Li2O6TeZr (R3, rhombohedral); revTPSS; electron effective mass 0.77 m_e
HfMg2O6Ti (R3, rhombohedral); PBEsol; average volume per atom 10.8 Å³ per atom
RbLuS2 (R-3m), on the lattice of CsLuS2; LDA; harmonic average of the effective mass of holes over crystal directions 0.488 m_e
Nb4CAs3 (Pmmm); SevenNet-0 (machine-learned potential); average volume per atom 16.3 Å³ per atom
RbTaO3 (rubidium tantalate) (Amm2, orthorhombic); r2SCAN; formation energy from the elements -2.83 eV per atom
HfPtS4 (P2/m, monoclinic), +1.6% isotropic strain within the (100) plane; PBE+D3(BJ); unit-cell parameter a 5.554 angstrom; lattice parameter b 3.647 angstrom; unit cell dimension c 5.956 angstrom; D_calc 6.913 g/cm^3; average nearest-neighbor distance ⟨dNN⟩ 2.448 angstrom; smallest first-neighbour distance of platinum 2.423 angstrom
Se3Cl2 (P21/c), +1.2% uniaxial strain along [100]; PET-MAD-S 1.6+D3(BJ) (machine-learned potential); average volume per atom 26.4 Å³ per atom
WS2 (tungsten disulfide) (P6_3/mmc, hexagonal), +1% isotropic strain within the (0001) plane; GFN1-xTB (tight binding); average volume per atom 17.4 Å³ per atom [measured: unstrained WS2 (P63/mmc): volume 17.68 Å³/atom (diffraction)]
AsBrW (P-6m2, hexagonal); r2SCAN; calculated Eg 0.00 eV
GeN8Si4Sn (Pm, monoclinic), +1% isotropic strain within the (001) plane; GFN1-xTB (tight binding); strain energy 2.100 meV/atom; direction-averaged in-plane stress σip (positive for tension) 2.853 GPa
Mg2ZnO3 (Pmmm), at 6 GPa; HSE06@PBE; calculated Eg 4.54 eV
NiRuSi4 (R-3m, rhombohedral); PET-OMat-S (machine-learned potential); c44 36.80 GPa
CrCl2 (chromium(II) chloride) (Pnn2, orthorhombic), under biaxial strain of -2.4% in the (001) plane, other dimensions fixed; PBEsol (remark: doubtful); electron effective mass 1.45 m_e
CdO2Zn (P3m1, trigonal), -1% isotropic strain within the (0001) plane; PBE; average volume per atom 14.3 Å³ per atom
N5Ti4Zr (I4/m, tetragonal), uniaxial strain ε = +2.4% along [100]; AM05; average volume per atom 10.0 Å³ per atom
MgO2Sn (P4mm, tetragonal); GW (G₀W₀@PBE); calculated Eg 2.47 eV
C2Na2Pd (P-3m1, trigonal), -1% isotropic strain within the (0001) plane; HSE06@PBE; calculated lowest direct bandgap 1.732 eV [measured: unstrained C2Na2Pd (P-3m1): smallest direct gap 2.09 eV (powder, diffuse reflectance)]
LaAlO3 (lanthanum aluminate) (R3m, rhombohedral); PBE+D3(BJ); calculated lowest direct bandgap 1.529 eV [measured: LaAlO3 (R-3c): band gap 5.6 eV (single crystal, optical measurement)]
BGa3N8Sb4 (Pm, monoclinic); PBE; harmonic average of the effective mass of holes over crystal directions 0.761 m_e
GaGe2SbTe5 (P3m1, trigonal), -1.5% isotropic strain within the (0001) plane; rev-vdW-DF2 (remark: doubtful); density of electronic states g(E) within roughly 0.2 eV on either side of the Fermi level 0.333 states/eV per atom; strain energy 2.941 meV/atom
As2O3 (arsenic trioxide), nanosheet; PBEsol+D3; VBM depth below vacuum 6.08 eV
CdHgSSe (R3m, rhombohedral); PBEsol; unit-cell parameter a 4.237 angstrom; unit cell dimension c 20.72 angstrom; D_calc 6.556 g/cm^3; average nearest-neighbor distance ⟨dNN⟩ 2.561 angstrom; smallest first-neighbour distance of selenium 2.618 angstrom; distance from selenium to the furthest atom in its first coordination sphere 2.659 angstrom
BaCoF4 (Cmc2_1, orthorhombic), -0.5% isotropic strain within the (001) plane; r2SCAN; magnetic moment per atom 0.50 μ_B/atom
GeO6Si2 (C222, orthorhombic), -0.8% isotropic strain within the (001) plane; HSE06@PBE; calculated lowest direct bandgap 6.640 eV